Calculated properties

strontium nickel phosphide (SrNi2P2) (I4/mmm, #139) by DFT (PBEsol) → volume 16 Å^3/atom
ReZr2S2Se4 (P3m1) by r²SCAN+rVV10 → volume 24 Å^3/atom
anatase-type ZrO2 (I41/amd) by optB88-vdW → volume 15 Å^3/atom; vs measured: ZrO2 (P21/c): volume = 11.70 Å³/atom (diffraction)
potassium uranium telluride (KU2Te6) (Immm, #71), +0.75% uniaxial deformation along [001] by DFT (LDA) → volume 31 Å^3/atom